Computed values

trigonal SrCa2Sb2 (P-3m1); an optimally tuned hybrid with spin-orbit coupling; theoretical band gap 2.02 eV
PbCl4 (P-43m); r2SCAN+rVV10; theoretical band gap 1.51 eV
Sr2CaTeO6 (P21/c); HSE06; theoretical band gap 5.39 eV [measured: band gap 3.75 eV (monoclinic double perovskite, ceramic, UV-vis diffuse reflectance)]
cubic Yb2Y2Sb3 (I2_13); r²SCAN; theoretical band gap 0.00 eV
demicheleite-(Br) (BiSBr) (Pnma); HSE06; theoretical band gap 2.63 eV [measured: band gap 1.88 eV (SbSI type)]
tetragonal KLaF4 (I4_1/amd); DD-r2SCANH with spin-orbit coupling; theoretical band gap 12.38 eV
hexagonal LiCdBO3; GW (G₀W₀@r2SCAN); theoretical band gap 4.75 eV
monoclinic KTlWO4 (C2/m); r2SCAN+rVV10; theoretical band gap 4.33 eV
orthorhombic Ca2LaH2F5 (Imm2); HSE06; theoretical band gap 4.27 eV
cubic TlPb7S8 (Fm-3m); PBEsol; theoretical band gap 0.00 eV
rhombohedral Rb6TlPb8 (R-3); r²SCAN; theoretical band gap 0.00 eV
Zn2SeBr2 (Cmc21); HSE06+D3; theoretical band gap 3.32 eV
trigonal LiIrS2 (P-3m1); r²SCAN; theoretical band gap 1.42 eV
monoclinic GaBr2O4(ClO2) (P2_1); GW (G₀W₀@r2SCAN); theoretical band gap 5.09 eV
CsSCN (Pnma); DD-RSH-CAM with spin-orbit coupling; theoretical band gap 7.31 eV
rhombohedral RbAcO2 (R-3m); HSE06; theoretical band gap 4.24 eV
cubic CsK2P (Fm-3m); r2SCAN+rVV10; theoretical band gap 1.81 eV
rhombohedral BiH3F6 (R3); HSE06; theoretical band gap 7.53 eV
trigonal Pb4ZnTe5 (P3m1); HSE06; theoretical band gap 1.28 eV
Ba2CuP2 (C2/m); r2SCAN+rVV10; theoretical band gap 0.00 eV
tetragonal SrCuSeF (P4/nmm); HSE06; theoretical band gap 2.58 eV [measured: SrCuSeF (P4/nmm): optical gap 2.8 eV (at an unstated temperature, by optical transmission, on a film)]
orthorhombic LuCuCd2Se4 (Pnma); HSE06; theoretical band gap 1.68 eV
tetragonal PbMoO4 (I4_1/amd); an optimally tuned hybrid with spin-orbit coupling; theoretical band gap 4.34 eV
triclinic K5V3F20 (P-1); HSE06; theoretical band gap 3.69 eV